Simulation summary

compound, symmetry, method, remark, result, experiment
Fe2BaS3, #63, GGA-PBEsol, -, mean atomic volume 19 Å3/atom, volume 21.70 Å³/atom (diffraction)
Li4NH, #15, r²SCAN, doubtful, length of lattice vector a 6.833 angstrom; cell parameter along the c axis 4.832 angstrom, -
B2 AlNi, -, r²SCAN, -, density of states within about 0.4 eV of the Fermi energy 0.416 states/eV per atom, -
NiPd2RuGe2, #115, GGA-PBE, -, density of states within about 0.2 eV of the Fermi energy 0.789 states/eV per atom, -